With PBEsol+D3(BJ), we obtain for BaBiO₂Br [I4mm] (uniaxial strain ε = +1% along [110]) a calculated band-gap energy of 1.53 eV. Calculations on Sr₂InTaO₆ [C2/m] with HSE06@PBE yield a calculated band-gap energy of 5.89 eV. In experiments on Sr2InTaO6 (P21/c), the band gap is 3.84 eV (powder, diffuse reflectance).